Calculated properties

crystal & space group & system & functional & result & expt. \\
\hline
alpha-As2Te3 & C2/m & temperature: 300, carriers: holes, doping: 19 & AMSET, without screening, in r²SCAN with spin-orbit coupling & μ$_{h}$ (AMSET, 300 K) 270 cm²/Vs; AMSET thermopower at 300 K for 10¹⁹ cm⁻³ hole doping 225 μV K⁻¹; p-type PF_max (AMSET, 300 K) 18.4 μW/(cm K²) & hole mobility = 80 cm²/(V s) (300 K) \\
6H-gallium(III) phosphide & - & temperature: 300, bands: hse06, carriers: holes, doping: 19 & AMSET (r²SCAN's bands fitted to HSE06's, with spin-orbit coupling) & μ$_{h}$ (AMSET, 300 K) 212 cm²/Vs; AMSET-calculated p-type mobility at 300 K along the axis with the second-highest mobility 235 cm²/Vs; ratio of POP to total scattering rate for holes in the pristine crystal at T = 300 K 86 %; hole POP scattering rate at 300 K (undoped crystal) 10.6 per ps; hole mobility at p = 10¹⁹ cm⁻³ and 300 K (AMSET) 100 cm²/Vs; AMSET electrical conductivity at 300 K for a hole concentration of 10¹⁹ cm⁻³ 160 S/cm & GaP (F-43m): hole mobility = 150 cm²/(V s) (300 K, handbook's upper value for pure samples) \\
Ag1 Se1 & Pa$\bar{3}$, #205 & temperature: 300, bands: hse06, carriers: holes, doping: 19 & AMSET without the carriers' screening of phonons (r²SCAN's bands fitted to HSE06's, with spin-orbit coupling) & μ$_{h}$ (AMSET, 300 K) 7 cm²/Vs; AMSET-calculated p-type mobility at 300 K along the axis with the second-highest mobility 7 cm²/Vs; ratio of POP to total scattering rate for holes in the pristine crystal at T = 300 K 67 %; hole POP scattering rate at 300 K (undoped crystal) 82.1 per ps; hole mobility at p = 10¹⁹ cm⁻³ and 300 K (AMSET) 5 cm²/Vs; AMSET electrical conductivity at 300 K for a hole concentration of 10¹⁹ cm⁻³ 8 S/cm & - \\
cadmium diarsenide & I4$_{1}$22, #98 & temperature: 300, bands: hse06, carriers: holes, doping: 19 & AMSET without the carriers' screening of phonons (r²SCAN's bands fitted to HSE06's, with spin-orbit coupling) & μ$_{h}$ (AMSET, 300 K) 86 cm²/Vs; AMSET-calculated p-type mobility at 300 K along the axis with the second-highest mobility 58 cm²/Vs; ratio of POP to total scattering rate for holes in the pristine crystal at T = 300 K 99 %; hole POP scattering rate at 300 K (undoped crystal) 42.5 per ps; hole mobility at p = 10¹⁹ cm⁻³ and 300 K (AMSET) 62 cm²/Vs; AMSET electrical conductivity at 300 K for a hole concentration of 10¹⁹ cm⁻³ 99 S/cm & hole mobility = 100 cm²/(V s) (300 K) \\